{"formula": "Hf4N5Na", "sg": "Immm", "xc": "first-order quasi-harmonic phonons in HSE06 (with r2SCAN's k-mesh correction)", "volume at 300 K with vibrations by HSE06 [Å³ per atom]": 11.81, "share of the positive part of the expansion at 300 K that modes with a negative Grüneisen parameter cancel, by HSE06 [%]": 0.00}
{"formula": "FeB-type SiTi", "sg": "Pnma", "xc": "first-order quasi-harmonic phonons in HSE06 (with r2SCAN's k-mesh correction)", "volume at 300 K with vibrations by HSE06 [Å³ per atom]": 14.70, "share of the positive part of the expansion at 300 K that modes with a negative Grüneisen parameter cancel, by HSE06 [%]": 0.00}
{"formula": "AlSb", "sg": "F-43m", "observed": "volume = 28.86 Å³/atom (diffraction)", "xc": "first-order quasi-harmonic phonons in HSE06 (with r2SCAN's k-mesh correction)", "volume at 300 K with vibrations by HSE06 [Å³ per atom]": 29.58, "share of the positive part of the expansion at 300 K that modes with a negative Grüneisen parameter cancel, by HSE06 [%]": 30}
{"formula": "GaN3Sr3", "sg": "P63/m", "observed": "volume = 19.25 Å³/atom (235 K, diffraction)", "xc": "first-order quasi-harmonic phonons in HSE06 (with r2SCAN's k-mesh correction)", "volume at 300 K with vibrations by HSE06 [Å³ per atom]": 19.39, "share of the positive part of the expansion at 300 K that modes with a negative Grüneisen parameter cancel, by HSE06 [%]": 0.00}
{"formula": "MgS3Zn2", "sg": "Cmc21", "xc": "first-order quasi-harmonic phonons in HSE06 (with r2SCAN's k-mesh correction)", "volume at 300 K with vibrations by HSE06 [Å³ per atom]": 21.04, "share of the positive part of the expansion at 300 K that modes with a negative Grüneisen parameter cancel, by HSE06 [%]": 16}
{"formula": "rock-salt BaO", "sg": "Fm-3m", "xc": "first-order quasi-harmonic phonons in HSE06 (with r2SCAN's k-mesh correction)", "volume at 300 K with vibrations by HSE06 [Å³ per atom]": 21.52, "share of the positive part of the expansion at 300 K that modes with a negative Grüneisen parameter cancel, by HSE06 [%]": 0.00}
{"formula": "Nb3Rh", "sg": "Pm-3n", "observed": "volume = 16.73 Å³/atom (diffraction)", "xc": "first-order quasi-harmonic phonons in HSE06 (with r2SCAN's k-mesh correction)", "volume at 300 K with vibrations by HSE06 [Å³ per atom]": 16.93, "share of the positive part of the expansion at 300 K that modes with a negative Grüneisen parameter cancel, by HSE06 [%]": 0.00}
{"formula": "LuOs2Si2", "sg": "I4/mmm", "xc": "first-order quasi-harmonic phonons in HSE06 (with r2SCAN's k-mesh correction)", "volume at 300 K with vibrations by HSE06 [Å³ per atom]": 16.40, "share of the positive part of the expansion at 300 K that modes with a negative Grüneisen parameter cancel, by HSE06 [%]": 0.00}
{"formula": "PtZn3", "sg": "I4/mmm", "xc": "first-order quasi-harmonic phonons in HSE06 (with r2SCAN's k-mesh correction)", "volume at 300 K with vibrations by HSE06 [Å³ per atom]": 14.48, "share of the positive part of the expansion at 300 K that modes with a negative Grüneisen parameter cancel, by HSE06 [%]": 0.00}
{"formula": "monoclinic AlNbO4", "xc": "first-order quasi-harmonic phonons in HSE06 (with r2SCAN's k-mesh correction)", "volume at 300 K with vibrations by HSE06 [Å³ per atom]": 11.76, "share of the positive part of the expansion at 300 K that modes with a negative Grüneisen parameter cancel, by HSE06 [%]": 12}
{"formula": "MgAl2GeN4", "sg": "Pmn21", "xc": "first-order quasi-harmonic phonons in HSE06 (with r2SCAN's k-mesh correction)", "volume at 300 K with vibrations by HSE06 [Å³ per atom]": 11.11, "share of the positive part of the expansion at 300 K that modes with a negative Grüneisen parameter cancel, by HSE06 [%]": 0.00}
{"formula": "LuAlO3", "sg": "Pnma", "xc": "first-order quasi-harmonic phonons in HSE06 (with r2SCAN's k-mesh correction)", "volume at 300 K with vibrations by HSE06 [Å³ per atom]": 10.05, "share of the positive part of the expansion at 300 K that modes with a negative Grüneisen parameter cancel, by HSE06 [%]": 0.00}
{"formula": "CuInSe4Sn", "sg": "Imma", "xc": "hybrid HSE06, at 300 K with vibrations", "volume at 300 K with vibrations by HSE06 [Å³ per atom]": 24.62}
{"formula": "CdMg2O3", "sg": "Cmc21", "xc": "first-order quasi-harmonic phonons in HSE06 (with r2SCAN's k-mesh correction)", "volume at 300 K with vibrations by HSE06 [Å³ per atom]": 13.22, "share of the positive part of the expansion at 300 K that modes with a negative Grüneisen parameter cancel, by HSE06 [%]": 13}
{"formula": "double perovskite La2NaO6Ta", "xc": "first-order quasi-harmonic phonons in HSE06 (with r2SCAN's k-mesh correction)", "volume at 300 K with vibrations by HSE06 [Å³ per atom]": 14.12, "share of the positive part of the expansion at 300 K that modes with a negative Grüneisen parameter cancel, by HSE06 [%]": 0.00}
{"formula": "chalcopyrite As2GeZn", "observed": "volume = 22.40 Å³/atom (diffraction)", "xc": "first-order quasi-harmonic phonons in HSE06 (with r2SCAN's k-mesh correction)", "volume at 300 K with vibrations by HSE06 [Å³ per atom]": 22.94, "share of the positive part of the expansion at 300 K that modes with a negative Grüneisen parameter cancel, by HSE06 [%]": 7}
{"formula": "Mg3S2Se", "sg": "Cc", "xc": "first-order quasi-harmonic phonons in HSE06 (with r2SCAN's k-mesh correction)", "volume at 300 K with vibrations by HSE06 [Å³ per atom]": 24.04, "share of the positive part of the expansion at 300 K that modes with a negative Grüneisen parameter cancel, by HSE06 [%]": 31}
{"formula": "Al2GeTe", "sg": "I-42d", "xc": "first-order quasi-harmonic phonons in HSE06 (with r2SCAN's k-mesh correction)", "volume at 300 K with vibrations by HSE06 [Å³ per atom]": 26.98, "share of the positive part of the expansion at 300 K that modes with a negative Grüneisen parameter cancel, by HSE06 [%]": 19}
{"formula": "beta-Lu2O7Si2", "observed": "volume = 12.51 Å³/atom (293 K, diffraction)", "xc": "first-order quasi-harmonic phonons in HSE06 (with r2SCAN's k-mesh correction)", "volume at 300 K with vibrations by HSE06 [Å³ per atom]": 12.70, "share of the positive part of the expansion at 300 K that modes with a negative Grüneisen parameter cancel, by HSE06 [%]": 27}
{"formula": "HfSiO4", "sg": "I41/amd", "observed": "volume = 10.73 Å³/atom (diffraction)", "xc": "first-order quasi-harmonic phonons in HSE06 (with r2SCAN's k-mesh correction)", "volume at 300 K with vibrations by HSE06 [Å³ per atom]": 10.86, "share of the positive part of the expansion at 300 K that modes with a negative Grüneisen parameter cancel, by HSE06 [%]": 14}
{"formula": "double perovskite Ca2InO6Ta", "xc": "first-order quasi-harmonic phonons in HSE06 (with r2SCAN's k-mesh correction)", "volume at 300 K with vibrations by HSE06 [Å³ per atom]": 12.62, "share of the positive part of the expansion at 300 K that modes with a negative Grüneisen parameter cancel, by HSE06 [%]": 0.00}
{"formula": "orthorhombic CaHfO3", "sg": "Pnma", "observed": "linear thermal expansion coefficient = 7.28 10⁻⁶/K (298 to 1273 K), linear thermal expansion coefficient = 7 10⁻⁶/K (283 to 1573 K)", "xc": "first-order quasi-harmonic phonons in HSE06 (with r2SCAN's k-mesh correction)", "volume at 300 K with vibrations by HSE06 [Å³ per atom]": 12.86, "share of the positive part of the expansion at 300 K that modes with a negative Grüneisen parameter cancel, by HSE06 [%]": 0.00, "thermal expansion along a at 300 K by HSE06 [10⁻⁶/K]": 2.8, "thermal expansion along b at 300 K by HSE06 [10⁻⁶/K]": 9.1, "thermal expansion along c at 300 K by HSE06 [10⁻⁶/K]": 12.3, "lowest thermal expansion in any direction at 300 K by HSE06 [10⁻⁶/K]": 2.8}
{"formula": "cubic La2O3", "observed": "volume = 18.62 Å³/atom (diffraction)", "xc": "first-order quasi-harmonic phonons in HSE06 (with r2SCAN's k-mesh correction)", "volume at 300 K with vibrations by HSE06 [Å³ per atom]": 18.43, "share of the positive part of the expansion at 300 K that modes with a negative Grüneisen parameter cancel, by HSE06 [%]": 2}
{"formula": "Ga3Os", "sg": "P42/mnm", "xc": "first-order quasi-harmonic phonons in HSE06 (with r2SCAN's k-mesh correction)", "volume at 300 K with vibrations by HSE06 [Å³ per atom]": 17.94, "share of the positive part of the expansion at 300 K that modes with a negative Grüneisen parameter cancel, by HSE06 [%]": 3}